Calculated properties

formula  symmetry  case  theory  remark  volume [Å³/atom]  experimental value
Ti5TaN6  P-3m1  -  SevenNet-l3i5 (machine-learned potential)  -  9.8  -
antiperovskite Sr3NSb  Pm-3m  -3% biaxial strain in the (001) plane  SevenNet-l3i5 (machine-learned potential)  -  27.4  -
CuAl4GaO8  R3m  -  AM05  -  9.5  -
Na5NCl2  R-3m, No. 166  -  PET-MAD-S 1.6 (machine-learned potential)  -  20.8  -
Cr2VTi3N6  C2/m, No. 12  -  PBEsol  doubtful  8.8  -
ordered Hg0.25Zn0.75S  Cm, No. 8  -  AM05  -  20.8  -
Ga2CdTe4  P-42m, No. 111  -  PET-MAD-S 1.6 (machine-learned potential)  -  32.7  Ga2CdTe4 (I-4): volume = 31.32 Å³/atom (diffraction)
IrRuTiMg  F-43m, No. 216  under biaxial strain of -2% in the (111) plane  r2SCAN  -  14.2  -